Benchmark for Ba3GaS4Cl (Pnma)

Volume
- calculated, r²SCAN+rVV10: 27.42 Å³/atom
- calculated, DFT-r2SCAN: 27.97 Å³/atom
- expt.: 27.44 Å³/atom (153 K, diffraction)